{"compound": "barium chromate(VI) (BaCrO₄)", "space_group": "Pnma", "method": "AM05", "lattice parameter a [Å]": 9.049, "lattice parameter b [Å]": 5.574, "length of lattice vector c [Å]": 7.328, "measured": "a = 9.117, b = 5.526, c = 7.335 Å (powder X-ray diffraction at ambient conditions, on the paper's own axes)"}
{"compound": "disodium hexatitanate (Na₂Ti₆O₁₃)", "space_group": "C2/m", "system": "with r2SCAN cell and atomic positions", "method": "HSE06 with spin-orbit coupling", "calculated bandgap [eV]": 4.7, "measured": "band gap 3.5 eV (powder)"}
{"compound": "CaFeSi₂O₆", "space_group": "C2/c", "method": "B3LYP, Reuss's bound, as under hydrostatic pressure", "bulk modulus K [GPa]": 86, "measured": "bulk modulus 117 GPa (hedenbergite, single crystal, 298 K, X-ray diffraction)"}
{"compound": "Ga₂SnGeS₆", "space_group": "Fdd2", "method": "DFT-PBE", "cell volume per atom [Å³/atom]": 25, "measured": "volume 23.79 Å³/atom (298 K, diffraction)"}
{"compound": "chalcopyrite silver aluminum ditelluride", "method": "vdW-DF2", "cell volume per atom [Å³/atom]": 34, "measured": "volume 29.31 Å³/atom (diffraction)"}
{"compound": "TiNiSb", "space_group": "F-43m", "method": "PBE0", "cell volume per atom [Å³/atom]": 17, "measured": "volume 16.87 Å³/atom (diffraction)"}
{"compound": "bcc elemental chromium", "method": "DFT-r2SCAN", "lattice parameter a [Å]": 2.961, "measured": "a = 2.884 Å (bcc, X-ray diffraction)"}
{"compound": "covellite CuS", "space_group": "P63/mmc", "method": "DFT-r2SCAN", "lattice parameter a [Å]": 3.770, "length of lattice vector c [Å]": 16.352, "measured": "a = 3.794, c = 16.332 Å (hP12)"}
{"compound": "inverse spinel magnesium ferrite", "space_group": "Imma", "method": "DFT-PBE", "remark": "the same as without the splitting, since it is a metal in PBE", "highest zone-center phonon frequency with LO-TO splitting [cm⁻¹]": 604}
{"compound": "L12 FeNi3", "space_group": "Pm-3m", "method": "LAK", "elastic constant C33 [GPa]": 259, "elastic constant C44 [GPa]": 133, "elastic constant C66 [GPa]": 133, "measured": "C44 124 GPa (298 K)"}
{"compound": "lithium fluoride (LiF)", "space_group": "Fm-3m", "method": "B3LYP", "optical dielectric constant": 1.96, "measured": "electronic permittivity 1.9 (from n squared)"}
{"compound": "silicon diphosphate (SiP₂O₇)", "space_group": "Pa-3", "method": "r²SCAN+rVV10", "formation energy from the elements [eV atom⁻¹]": -2.5}
{"compound": "beta-Ti3Au", "space_group": "Pm-3n", "method": "revPBE+D3", "lattice parameter a [Å]": 4.993, "measured": "a = 5.094 Å (A15)"}
{"compound": "GdCd₄O(BO₃)₃", "space_group": "Cm", "method": "r²SCAN0", "calculated Eg (direct) [eV]": 4.93}
{"compound": "cubic rubidium hexaiodotellurate(IV)", "system": "geometry optimized at the r²SCAN+rVV10 level", "method": "evGW0", "calculated bandgap [eV]": 2.3, "measured": "Rb2TeI6 (P4/mnc): optical gap 1.43 eV (optical)"}
{"compound": "L12 ScRh₃", "method": "DFT-PBEsol", "lattice parameter a [Å]": 3.871, "measured": "a = 3.903 Å (polycrystal)"}
{"compound": "cubic Laves phase LaAl2", "space_group": "Fd-3m", "method": "r²SCAN0", "cell volume per atom [Å³/atom]": 22}
{"compound": "BaLa₂In₂S₇ (barium lanthanum indium sulfide)", "space_group": "Pbam", "method": "optB86b-vdW", "lattice parameter a [Å]": 11.575, "lattice parameter b [Å]": 12.372, "length of lattice vector c [Å]": 4.068}
{"compound": "LiGaSe2", "space_group": "Pna21", "method": "revPBE", "cell volume per atom [Å³/atom]": 25, "measured": "volume 22.98 Å³/atom (diffraction)"}
{"compound": "hexagonal tungsten monocarbide", "space_group": "P-6m2", "method": "B3LYP", "elastic constant C33 [GPa]": 988, "elastic constant C44 [GPa]": 305, "elastic constant C66 [GPa]": 245, "measured": "C33 972 GPa (single crystal), C44 328 GPa (single crystal, ultrasonic pulse-echo)"}
{"compound": "trigonal trimagnesium dibismuthide", "method": "MS2", "formation energy from the elements [eV atom⁻¹]": -0.2, "measured": "formation enthalpy -36.5 kcal/mol"}
{"compound": "BaHgSe2", "space_group": "Pmc21", "method": "optB88-vdW", "lattice parameter a [Å]": 4.410, "lattice parameter b [Å]": 14.991, "length of lattice vector c [Å]": 7.660, "measured": "a = 4.358, b = 14.881, c = 7.59 Å (153 K, diffraction, on the paper's own axes)"}
{"compound": "Cs₂Hg₃I₈ (cesium mercury iodide)", "space_group": "Cm", "method": "MS2", "formation energy from the elements [eV atom⁻¹]": -0.7}
{"compound": "Ca3ZrSi2O9", "space_group": "P21/c", "method": "B3LYP", "calculated Eg (direct) [eV]": 6.70}